formula  symmetry  method  mean atomic volume [Å³ per atom]  experiment
K2CaUTe4  P2/m  r2SCAN+rVV10  36.0  -
Ti3Ni5  #72  r2SCAN  12.4  -
Si-III  -  r2SCAN  18.4  volume 18.26 Å³/atom (diffraction)
Cs2AgU3Se8  #8  r2SCAN+rVV10  35.7  -
Nb3Te5  #1  r2SCAN+rVV10  25.5  -
CaDyCuTe3  #11  r2SCAN+rVV10  28.9  -
AgV2(PO4)3  #167  r2SCAN+U  12.5  -
C15H14Cl2  #2  r2SCAN+rVV10  10.1  -